r2SCAN+rVV10 gives Li3YBr6 (C2/c) a magnetization M of 0.00 μB per atom. r2SCAN meta-GGA gives Nb2Ni3ZnSn3 (I-4m2, No. 119) a magnetization M of 0.00 μB per atom. r2SCAN meta-GGA predicts that Zr4CdAl2 (Cmmm, No. 65) has a volume per atom of 20.2 Å^3/atom. r2SCAN+rVV10 predicts that Rb2Te (P-62m) has a volume per atom of 45.2 Å^3/atom. r2SCAN meta-GGA gives βII-Li2FeSiO4 a ρ of 3.29 g/cm^3, a decomposition energy ΔE_d (compound minus competing phases) of 35 meV atom⁻¹ and an atomization energy per atom of 5.36 eV atom⁻¹. r2SCAN meta-GGA predicts that MgBeSi (P63/mmc) has a magnetization M of 0.00 μB per atom. r2SCAN+rVV10 predicts that SrNiSi (P4/nmm, No. 129) has a heat of formation of -0.51 eV atom⁻¹. a switching path (energies and Berry phases in r2SCAN) gives wurtzite-derived BeSiN2 an ideal switching field of 62.0 MV/cm. HSE06 hybrid DFT gives LaCuOS (P4/nmm, No. 129) a calculated direct band gap of 2.87 eV. When LaCuOS (P4/nmm) is measured, the band gap is 3.1 eV. r2SCAN+rVV10 gives Ba2BiO3I (R-3) a calculated band gap of 3.97 eV. r2SCAN meta-GGA gives Mg5NiZnSi3 (P3m1, No. 156) (spin polarization neglected) a ρ of 2.94 g/cm^3, an atomization energy per atom of 2.94 eV atom⁻¹ and a Fermi-level density of states of 0.164 per eV per atom. r2SCAN meta-GGA gives LaAgSb2 (P4/nmm, No. 129) a calculated band gap of 0.00 eV. Experimentally, it has a band gap of 0 eV (a metal, no gap). DFT (PBE) gives KMnF4 (R-3, No. 148) a calculated band gap of 1.73 eV. r2SCAN+rVV10 predicts that KRuO4 (I41/a, No. 88) has a heat of formation of -1.24 eV atom⁻¹. r2SCAN meta-GGA gives GdZrReB6 (Pmma, No. 51) a shear modulus of 218 GPa and a Young's modulus of 500 GPa. r2SCAN meta-GGA predicts that Co2NiGa2 (I4/mmm, No. 139) has a ρ of 8.87 g/cm^3, a decomposition energy ΔE_d (compound minus competing phases) of 63 meV atom⁻¹, an atomization energy per atom of 4.14 eV atom⁻¹ and a Fermi-level density of states of 0.70 per eV per atom.